Computed values

palladium disulfide (PdS2) [Pbca, orthorhombic], biaxially strained by -2.4% in the (001) plane, cell otherwise fixed / PBE+D3(BJ) / calculated bandgap: 0.0 eV; vs experimental value: unstrained PdS2 (Pbca): band gap = 0.8 eV (powder, upper end of quoted experimental range 0.7-0.8 eV)
ordered In0.5GaAl0.5O3 [R3, rhombohedral] / PBEsol+D3(BJ) (remark: doubtful) / orientationally averaged effective hole mass (harmonic average): 1.509 mₑ
Fe2CoPt [Pmmm, orthorhombic] / PBEsol / heat of formation: -0.1 eV per atom
Au2CuSn3 [Cm, monoclinic], ε_biax = -3% in the (010) plane / r2SCAN / lattice constant a: 12.72 Å / unit-cell parameter b: 4.468 Å / c: 8.879 Å / ρ: 10.71 g cm⁻³ / average nearest-neighbor distance: 2.651 Å / shortest Au–neighbor distance in the first coordination shell: 2.557 Å
WReSe3Te [Imm2, orthorhombic] / PBE+D3(BJ) / volume: 21 Å^3/atom
Li6PBi [P-6m2], +0.75% biaxial strain in the (0001) plane / GW (G₀W₀@PBE) / calculated bandgap: 0.9 eV
ordered WS0.5Se1.5 [C2/m, monoclinic], shear strain of +1.5% between the [010] and [100] directions / GFN1-xTB (tight binding) / orientationally averaged effective hole mass (harmonic average): 0.762 mₑ / strain energy: 0.226 meV per atom / τ: 0.260 GPa
Te [Pm-3m], +2% biaxial strain in the (001) plane / LDA / D(E) averaged from about 0.2 eV below to about 0.2 eV above E_F: 0.573 states/eV per atom / ⟨v_F⟩: 15.19 10⁵ m/s / average in-plane stress (tensile positive): 2.412 GPa
Zr2VWSe8, nanosheet / PBE (remark: not the ground state) / D(E) averaged from about 0.2 eV below to about 0.2 eV above E_F: 0.565 states/eV per atom / spin polarization around the Fermi energy: 38.33 %
silver tetrafluoroaurate (AgAuF4) [I4/mcm, tetragonal], biaxially strained by +2% in the (001) plane, cell otherwise fixed / PBEsol+D3(BJ) / calculated bandgap: 1.0 eV
ordered Ge0.25Si0.75O2 [C2, monoclinic], biaxially strained by +1.6% in the (001) plane, cell otherwise fixed / rigid-ion Morse (force field) / strain energy: 1.048 meV per atom / average in-plane stress (tensile positive): 0.694 GPa
AuIn2Sb2 [Aea2, orthorhombic] / MACE-MPA-0 (machine-learned potential) (remark: without LO-TO splitting) / maximum zone-center phonon frequency (no LO-TO splitting): 123 cm^-1
TiTa5Ru6 [P2/m, monoclinic], biaxially strained by -3% in the (010) plane, cell otherwise fixed / PBE / D(E) averaged from about 0.4 eV below to about 0.4 eV above E_F: 0.595 states/eV per atom / strain energy: 55.41 meV per atom / average in-plane stress (tensile positive): -19.96 GPa
BiFe2SbO6 [Cm, monoclinic], biaxially strained by +2% in the (100) plane, cell otherwise fixed / SevenNet-0 (machine-learned potential) / strain energy: 4.697 meV per atom / average in-plane stress (tensile positive): 2.569 GPa
GeSi9 [Cm] / HSE06@PBE / calculated minimum direct energy gap: 1.524 eV
CsCl-type cobalt monoaluminide / PBEsol / ρ: 6.340 g cm⁻³ / average nearest-neighbor distance: 2.445 Å / lattice constant a: 2.823 Å / ⟨d_NN⟩ (Co site, 8-fold coordination): 2.445 Å; vs experimental value: density = 6.14 g/cm³ (B2, from lattice parameters), a = 2.854 Å (β)
Sn3Si5 [Amm2] / PW91 / calculated bandgap: 0.0 eV
Si2GeO6 [C222, orthorhombic], +1% strain applied along the [100] axis / rigid-ion Morse (force field) / strain energy: 0.551 meV per atom / axial stress under uniaxial loading (tensile positive): 1.190 GPa
CuPt-ordered In0.5Ga0.5P / AM05 / volume: 23 Å^3/atom
ordered Hf0.2Zr0.4Ti0.4N [I4/mmm, tetragonal], biaxially strained by +2.4% in the (110) plane, cell otherwise fixed / PBE / calculated bandgap: 0.0 eV
TiMn6P4 [P-6m2, hexagonal] / PBE / heat of formation: -0.7 eV per atom
ordered Mg0.5Cd0.5CaO2 [P3m1, trigonal] / PBE / heat of formation: -2.3 eV per atom
InAl2P2As [Imm2, orthorhombic] / PBEsol / electron band mass: 0.33 mₑ
In2GeSiO7 [Cm, monoclinic] / MACE-MPA-0 (machine-learned potential) (remark: without LO-TO splitting) / maximum zone-center phonon frequency (no LO-TO splitting): 1009 cm^-1
CdI2-type hafnium disulphide, shear strain of +1.5% between the [1-100] and [0001] directions / PBE+D3(BJ) / static relative permittivity: 30; vs experimental value: unstrained HfS2 (CdI2 type, P-3m1): static permittivity = 23.1 (in the basal plane, 298 K, from oscillator fit to reflectance, infrared reflectance)
LuAlO3 [R3m] / PBE / calculated minimum direct energy gap: 3.851 eV
ZrSnSe4, sheet / PBE / vacuum work function: 5.8 eV
cobalt metal (Co) [Fmmm, orthorhombic] / LDA (VWN) (remark: not the ground state) / magnetic moment per atom: 0.0 μ_B/atom; vs experimental value: Co (P63/mmc): saturation moment per atom = 1.72 μB (single crystal, Magnetization curves down to 2.4 K)
KCo2In9 [P6/mmm, hexagonal] / AM05 / D(E) averaged from about 0.4 eV below to about 0.4 eV above E_F: 0.347 states/eV per atom
GeTiO4 [P312, trigonal], ε_biax = +1% in the (0001) plane / HSEsol / calculated minimum direct energy gap: 5.771 eV
Sr2HfZrO6 [P4/mmm] / vdW-DF-C09 / volume: 14 Å^3/atom
SnPbZrNbO6 [Imm2] / SevenNet-l3i5 (machine-learned potential) / volume: 15 Å^3/atom